First-principles data

Mn4Ir3RhSi4 in Pm, -0.8% uniaxial strain along [010] by PBE → volume 14.0 Å³ per atom
GeSi6 in R3m by GFN1-xTB (tight binding) → hole mass (harmonic mean over directions) 0.289 m_e
TiNbCN in R3m, +3.38% shear strain between [1-100] and [0001] by PBE → mean distance to the nearest neighbour 2.139 Å, shortest distance from Nb to its first shell of neighbours 2.179 Å, longest distance from Nb to its first shell of neighbours 2.258 Å
ordered Ga0.5Al0.5N in P3m1, -1.6% biaxial strain in the (0001) plane by r2SCAN → volume 10.8 Å³ per atom
Al2GeSiO7 in Cm, -0.5% biaxial strain in the (001) plane by r2SCAN → electron effective mass 0.46 electron masses
Pt3Fe in P4/mmm, +1.2% biaxial strain in the (001) plane by PBE → strain normal to the (001) plane -1.457 %
A15 trimolybdenum silicide in Pm-3n, +4.5% shear strain between [110] and [001] by LDA (remark: doubtful) → density of states within about 0.2 eV of the Fermi level 0.490 states/eV per atom
orthorhombic tridymite (silicon(IV) oxide) in C2221, +0.75% uniaxial strain along [100] by PBE → volume 15.8 Å³ per atom; vs observed: unstrained SiO2 (C2221): volume = 15.08 Å³/atom (diffraction)
CuAu-I-type GaAs0.5Sb0.5 by PBEsol → volume 25.8 Å³ per atom
WReSe4, nanosheet, on the lattice of WReS4 by r2SCAN → work function 4.19 eV
ordered InP0.5As0.5 in R-3m by GFN1-xTB (tight binding) (remark: without LO-TO splitting) → highest zone-center phonon 284 cm⁻¹
rutile tin(IV) oxide, -1.5% uniaxial strain along [001] by PBEsol → calculated smallest direct gap 0.979 eV; vs observed: unstrained SnO2 (P42/mnm): band gap = 3.5 eV (approximate)
Pb2ZrNbO6 in Fm-3m by LDA → density of states within about 0.2 eV of the Fermi level 0.393 states/eV per atom
Ta5NbN6 in Imm2, -0.8% biaxial strain in the (001) plane by PBE → density of states within about 0.4 eV of the Fermi level 0.117 states/eV per atom, energy relative to the unstrained cell 2.993 meV/atom, mean in-plane stress, positive in tension -5.128 GPa
AlTaO4 in Pbcn by r2SCAN (remark: without LO-TO splitting) → highest zone-center phonon 870 cm⁻¹
titanium(III) nitride in Fm-3m, on the lattice of ZrN by LDA → density of states within about 0.2 eV of the Fermi level 0.568 states/eV per atom, mean Fermi velocity 5.589 10⁵ m/s
WPH in P-6m2, on the lattice of WPF by r2SCAN+rVV10 → density of states within about 0.2 eV of the Fermi level 0.573 states/eV per atom
Ru5Ir3Ag2 in Cmmm by PET-OMat-S (machine-learned potential) → lowest optical phonon at the zone centre (negative if imaginary) 66.60 cm⁻¹
ordered MgBr1.5I0.5 in P3m1, -1.5% uniaxial strain along [11-20] by GW (G₀W₀@PBE) → calculated smallest direct gap 4.651 eV
In3P2As in Imm2 by r2SCAN+D3(BJ)-ATM (remark: doubtful) → mean electronic relative permittivity 10.46, long-wavelength refractive index (mean over directions) 3.234
mercury(II) sulfide in P63mc by PBE → volume 26.9 Å³ per atom; vs observed: HgS (F-43m): volume = 25.05 Å³/atom (diffraction)
ordered W0.25Mo0.75S1.5Se0.5 in P3m1, +1% biaxial strain in the (0001) plane by PBE+D3(BJ) → calculated band gap 0.22 eV
Cs2YAsSe in P-6m2, +2.4% uniaxial strain along [11-20] by PBEsol → volume 42.5 Å³ per atom
NbWCo4 in P-6m2, +1.2% shear strain between [0001] and [1-100] by r2SCAN → mean distance to the nearest neighbour 2.451 Å, shortest distance from W to its first shell of neighbours 2.680 Å, longest distance from W to its first shell of neighbours 2.899 Å